Computed values

compound; space group; case; theory; remark; result; lab value
GeSi3; P-4m2; -; LDA; -; volume 20.1 Å3/atom; -
TiNbPt4Al2; #123; -; PBEsol; doubtful: it includes the strain energy of another functional's geometry; formation energy per atom -0.81 eV/atom; -
Cr2I2ClBr3; -; isolated sheet, +0.5% biaxial strain in its plane; SCAN; -; net magnetic moment μ 0.75 μ_B/atom; -
ZrTaTi2Si4; #25; at 12 GPa; PET-OMat-S (machine-learned potential); -; volume 14.8 Å3/atom; -
Li2MgPb; #194; -; PBEsol; -; "lattice parameter a 4.861 Å; c-axis length 8.631 Å; ρ 4.614 g cm⁻³; mean nearest-neighbour distance 2.832 Å"; -
YScAlN3; #156; +1.5% biaxial strain in the (0001) plane; MACE-MPA-0 (machine-learned potential); -; volume 11.8 Å3/atom; -
PbWO5; #6; -; PBEsol; -; volume 13.8 Å3/atom; -
SnSi2O6; C222; -; MACE-MPA-0 (machine-learned potential); -; volume 16.5 Å3/atom; -
HfAl; #123; -; PBE; -; bulk modulus K 111 GPa; -
CaF2-type PtGa2; -; -; PBEsol; without LO-TO splitting; ω_max(Γ) 170 1/cm; -
VMoN2; #123; at 9 GPa; PBE; -; volume 9.4 Å3/atom; -
InGaAlN3; #107; -; SevenNet-0 (machine-learned potential); -; "isotropic shear modulus μ (Hill approximation) 71.68 GPa; VRH-averaged elastic modulus E 187.9 GPa; C11 399.6 GPa; C12 21.31 GPa; C13 114.0 GPa; C33 213.4 GPa"; -
HfSiC2; #115; -; PBE; -; "ρ 7.194 g cm⁻³; mean nearest-neighbour distance 2.008 Å; lattice parameter a 3.318 Å; c-axis length 4.834 Å; Hf-site bond length averaged over the 4 nearest neighbours 2.155 Å"; -
Ni; Fm-3m; -; PW91; -; volume 10.9 Å3/atom; volume 10.94 Å³/atom (293 K, diffraction)
Na3H6TaO7; R3; +1.6% biaxial strain in the (0001) plane; r2SCAN; -; theoretical E_gap 4.85 eV; -
Mo4S4Se3Te; P3m1; +2.25% biaxial strain in the (0001) plane, other dimensions held; PBE+D3(BJ); -; "mean nearest-neighbour distance 2.478 Å; smallest first-neighbour distance of sulfur 2.417 Å; maximum first-shell S–neighbour separation r_max 2.430 Å"; -
K2TaSbO6; #123; -; MACE-MPA-0 (machine-learned potential); -; "isotropic shear modulus μ (Hill approximation) 109.7 GPa; VRH-averaged elastic modulus E 266.9 GPa; Voigt-Reuss-Hill Poisson ratio ν_VRH 0.216; speed of sound (longitudinal, polycrystalline) 7.066 km/s; transverse sound velocity vt of the polycrystalline aggregate 4.253 km/s; Debye characteristic temperature from elastic data 594.7 K"; -
K2Au4CdS4; #72; -; PBE+D3; doubtful: it includes the strain energy of another functional's geometry; formation energy per atom -0.63 eV/atom; -
Ba3ZrTi2O9; Cmm2; -; r2SCAN; -; volume 13.7 Å3/atom; -
wolframite-type scandium tantalate; #13; -3% biaxial strain in the (001) plane; PBEsol; -; "maximum first-shell Sc–neighbour separation r_max 2.107 Å; lattice strain perpendicular to the (001) planes 2.526 %"; -
ScInGa2O6; R3; -; PBEsol; -; theoretical E_gap 2.86 eV; -
α-SnSe; Pnma; -; LDA; without LO-TO splitting; ω_max(Γ) 183 1/cm; -
potassium trisulfide; #36; -1.5% biaxial strain in the (001) plane; PBEsol; -; volume 25.7 Å3/atom; unstrained K2S3 (Cmc21): volume 27.08 Å³/atom (diffraction)
Ta3Si5C8; P-4; -; PBEsol; doubtful: it includes the strain energy of another functional's geometry; formation energy per atom 0.14 eV/atom; -
Ga3PAs2; #8; -1.2% uniaxial strain along [001]; SevenNet-l3i5 (machine-learned potential); -; volume 22.6 Å3/atom; -
3R-CaSi2; R-3m; -; r2SCAN; -; theoretical E_gap 0.00 eV; band gap 0 eV (3-layer polytype, metallic, no gap)
zinc metastannate; #160; +1.2% biaxial strain in the (0001) plane; LDA; -; lowest optical-branch frequency at the BZ center (negative for an imaginary mode) 123.7 1/cm; -
Pb7GeO8; #8; +2% biaxial strain in the (001) plane; HSE06@PBE; -; theoretical smallest direct gap 2.034 eV; -
Sn3SiC4; #215; -; optB86b-vdW; without LO-TO splitting; ω_max(Γ) 682 1/cm; -
In2GaAlSb4; #156; -1.2% biaxial strain in the (0001) plane; PBEsol; -; "elastic strain energy 2.954 meV/atom; average of the two in-plane principal stresses (tension taken as positive) -1.269 GPa"; -
CaSnF4; #129; on the lattice of CaGeF4; HSE06@PBE; -; theoretical E_gap 3.73 eV; -
B2 AuY; #221; -; PBEsol; -; "density of states within about 0.2 eV of the Fermi energy 0.607 states/eV per atom; average Fermi velocity 6.101 10⁵ m/s; m.p. 1827 K"; melting point 1873 K (B2)